Within HSE06@PBE, a 2D form of BiSb$_3$Te$_6$ (remark: doubtful: the k-points may have missed a band edge, or a crossing of bands) is found to have an IP of 5.13 eV.
GeCO$_4$ [C2] was studied in GGA-PBE, where its lattice constant a equals 9.138 Å, its b-axis length equals 5.424 Å, its cell length c equals 7.023 Å, its mass per unit volume equals 2.842 g/cm3, its mean nearest-neighbour distance equals 1.471 Å and its interaxial angle β in the conventional cell equals 93.69 degrees.
Within PBE0, a 2D form of PbO (lead(II) oxide) (in-plane ε$_{xx}$ = ε$_{yy}$ = +0.75%) is found to have an IP of 5.45 eV.
Within SevenNet-0 (machine-learned potential), NiPtFe$_6$ [P4/mmm] (remark: doubtful: it relaxed to a cell whose proportions differ from the given one's by over 8%) is found to have a K$_0$ of 264 GPa.
Within PBE+U, Pd$_7$Gd$_2$P$_4$ [Pmn2$_1$] is found to have a highest spin moment of any atom of 6.900 μB.
La2MoN2O2 [P-6m2] (at 3 GPa) was studied in WC (remark: doubtful), where its spin polarization around the Fermi energy equals -21.48 %.
Sn$_2$CuAu [P3m1] (-2% [0001] uniaxial strain) was studied in r²SCAN, where its lattice constant a equals 4.279 Å, its cell length c equals 15.56 Å, its mass per unit volume equals 10.06 g/cm3, its mean nearest-neighbour distance equals 2.639 Å, its minimum first-shell distance around Sn equals 2.739 Å and its distance from tin to the furthest atom in its first coordination sphere equals 2.844 Å.
In2Al2AsSb3 [Pmm2] was studied in PBE+D3(BJ) (remark: doubtful: it includes the strain energy of another functional's geometry), where its formation energy equals -0.10 eV per atom.
AlGaPd$_8$Y$_2$ [Cmmm] was studied in PET-OMat-S (machine-learned potential), where its volume per atom equals 17.8 Å³/atom.
chloromagnesite (magnesium chloride) (external pressure of 2 GPa) was studied in LDA, where its volume per atom equals 19.6 Å³/atom. As measured, MgCl2 (R-3m) at ambient pressure has a volume of 21.88 Å³/atom (diffraction).
Within GGA-PBEsol, TlSr [Pm-3m] (+2.4% biaxial strain parallel to (001)) (remark: doubtful) is found to have an energy difference ΔE with respect to the unstrained lattice of 6.802 meV atom⁻¹.
Within Stillinger-Weber (force field), Zn$_6$SeS$_2$Te$_3$ [P31m] (-0.8% biaxial strain parallel to (0001)) is found to have a lowest zone-center optical phonon frequency (negative if imaginary) of 80.93 cm^-1.